Computed values

compound, symmetry, method, result, experiment
orthorhombic magnesium platinum silicide (MgPtSi), Pnma, r²SCAN, mismatch between the occupied Pt d states and those of Cu 1.51 eV, -
monoclinic C1 Cl1 La1 N2, P21/m, r²SCAN+rVV10, V/N 15.8 Å3/atom, volume = 15.92 Å³/atom (diffraction)
orthorhombic Al1 Ge2 H1 O6, Pnma, r²SCAN, mass per unit volume 5.23 g/cm3; energy above the lowest-energy combination of other phases 2 meV per atom; cohesive energy 5.16 eV atom⁻¹, -
orthorhombic barium mercury zinc selenide (BaHg2ZnSe4), I222, r²SCAN+rVV10, magnetization M 0.00 μB/atom, -